K2SrGeCl6 (R3); PBEsol; volume per atom 30 A^3/atom
beta-NaS (P63/mmc); PET-OMat-S (machine-learned potential); volume per atom 23 A^3/atom [observed: NaS (R-3m): volume = 26.23 Å³/atom (diffraction)]
Hf2MoPd (P4/mmm); TM; volume per atom 18 A^3/atom
TiIrZnCu (F-43m); r²SCAN; volume per atom 14 A^3/atom
InAl2NP2 (P3m1), P = 4 GPa; PET-OMat-S (machine-learned potential); volume per atom 18 A^3/atom
alpha-lanthanum disulfide; PBEsol+D3(BJ); volume per atom 21 A^3/atom [observed: LaS2 (Pnma): volume = 22.93 Å³/atom (diffraction)]
HfSnGe2O8 (P2/m); r²SCAN; volume per atom 11 A^3/atom
AuHg2AlS4 (I-42m); OFR2; volume per atom 23 A^3/atom
calcium titanate (CaTiO3) (R-3); MS-B86bl; volume per atom 13 A^3/atom [observed: CaTiO3 (Pnma): volume = 11.18 Å³/atom (diffraction)]
RhCu2In (P4/mmm), uniaxial [001] strain of +1.2%; LDA; volume per atom 14 A^3/atom
MgLa2YN (P4/mmm); HSE06; volume per atom 26 A^3/atom
Ga5AlP3As3 (P3m1); PBEsol; volume per atom 21 A^3/atom
RuPt2Zn (P4/mmm); LDA; volume per atom 14 A^3/atom
Ta4AuIn3 (P4/mmm); r²SCAN; volume per atom 19 A^3/atom
ordered Zr0.5Ti1.5C (Pm); PET-OMat-S (machine-learned potential); volume per atom 14 A^3/atom
Sc2Zr2Cd (I4/mmm); MACE-MPA-0 (machine-learned potential); volume per atom 23 A^3/atom
Cs2Ba2AsSb (P4mm); TM; volume per atom 48 A^3/atom
Ti2Co3NiAl6 (I4mm); PET-OMAD-S (machine-learned potential); volume per atom 13 A^3/atom
Pt5Ga (C2/m); PBEsol; volume per atom 15 A^3/atom
TaNb3AsBi3 (Pmm2), -1.2% uniaxial strain along [010]; MACE-MPA-0 (machine-learned potential); volume per atom 22 A^3/atom
ScAlRu2 (Fm-3m); revTPSS; volume per atom 15 A^3/atom
scrutinyite (lead dioxide); r²SCAN; volume per atom 14 A^3/atom [observed: volume = 13.49 Å³/atom (diffraction)]
NbWRu6Si4 (I4/mmm); HSE06; volume per atom 13 A^3/atom
Pd2InAl (P4/mmm); PBEsol; volume per atom 16 A^3/atom
PbSn3Te4 (Cmmm); optB88-vdW; volume per atom 34 A^3/atom
In3AlNAs3 (Cm); MS-PBEl; volume per atom 24 A^3/atom
Mg2Be3S4Se (Imm2); PET-MAD-S 1.6 (machine-learned potential); volume per atom 18 A^3/atom
Zn2LaAs2 (P-3m1); r²SCAN; volume per atom 22 A^3/atom
In2GaAlP4 (Pm); GFN1-xTB (tight binding); volume per atom 24 A^3/atom
lithium scandate (LiScO2) (I-42d); PBEsol; volume per atom 12 A^3/atom
VCrIr3Mn3 (P-6m2), uniaxial [11-20] strain of -1%; HISS (remark: doubtful: the cells may differ in a second way, such as a distortion that only some of them made, so their differences needn't come from the stated change); volume per atom 12 A^3/atom
Ag2Al (Cmcm); PBEsol; volume per atom 16 A^3/atom